Simulation summary

orthorhombic Ba2TiSnO6 (Pmm2)
functional: r2SCAN
remark: doubtful: it includes the strain energy of another functional's geometry
E_f: -2.9 eV per atom

tetragonal VWN2Se2 (P4mm), same cell size and shape as SnWN2Se2
functional: PBEsol
calculated E_gap: 0.0 eV

tetragonal AgInS2, -3% isotropic strain within the (110) plane
functional: r2SCAN
unit-cell parameter a: 5.909 angstrom
length of lattice vector c: 10.99 angstrom
ρ: 4.974 g/cm³
nearest-neighbor distance averaged over all atoms: 2.480 angstrom
smallest first-neighbour distance of silver: 2.538 angstrom
longest center-to-vertex distance in the Ag coordination polyhedron: 2.544 angstrom
observed: unstrained AgInS2 (chalcopyrite, I-42d): a = 5.82, c = 11.17 Å (298 K), density 5 g/cm³ (X-ray)

hexagonal AlN (P63/mmc), at 1.5 GPa
functional: LDA (VWN)
hole effective mass (harmonic mean over directions): 1.733 mₑ

tetragonal IrCuAl2 (P4/mmm)
functional: PBE
C33: 197.5 GPa
C44: 107.6 GPa

orthorhombic Li2PtMnF7 (Imma)
functional: PBE+U
E_f: -2.4 eV per atom

high quartz (SiO2), -1.5% isotropic strain within the (10-10) plane
functional: PBE
E(ε) − E(0): 3.973 meV atom⁻¹
⟨σ∥⟩ (tension positive): -3.042 GPa

Co2Ni2SnSi7 (Fmm2)
functional: PBE
ρ: 5.448 g/cm³
nearest-neighbor distance averaged over all atoms: 2.327 angstrom
unit-cell parameter a: 7.795 angstrom
lattice parameter b: 7.802 angstrom
length of lattice vector c: 11.04 angstrom
avg. NN distance at the Sn site (10 neighbors): 2.658 angstrom

tetragonal TiRuO4 (P-421m), -1% isotropic strain within the (100) plane
functional: MACE-MPA-0 (machine-learned potential)
volume per atom: 11 Å3/atom

trigonal Cd2HgS3 (P3m1), +2% isotropic strain within the (0001) plane
functional: PBE
unit-cell parameter a: 4.297 angstrom
length of lattice vector c: 10.13 angstrom
ρ: 5.345 g/cm³
nearest-neighbor distance averaged over all atoms: 2.586 angstrom
smallest first-neighbour distance of cadmium: 2.577 angstrom
longest center-to-vertex distance in the Cd coordination polyhedron: 2.600 angstrom

MgZnO2 (Pmn21)
functional: PBEsol
ρ: 4.273 g/cm³
nearest-neighbor distance averaged over all atoms: 1.968 angstrom

BaSrZr2O6 (Cmmm)
functional: PBEsol
remark: doubtful: it includes the strain energy of another functional's geometry
E_f: -3.4 eV per atom

triclinic Nb2AsP (P1)
functional: HSE06
calculated E_gap: 0.0 eV

monoclinic GaAl5P6 (Cm)
functional: PBE
hole effective mass (harmonic mean over directions): 0.408 mₑ

delta-NbN
functional: PBE
volume per atom: 11 Å3/atom
observed: volume 10.50 Å³/atom (diffraction)

η-Hf3N2 (R-3m)
functional: PBE
volume per atom: 14 Å3/atom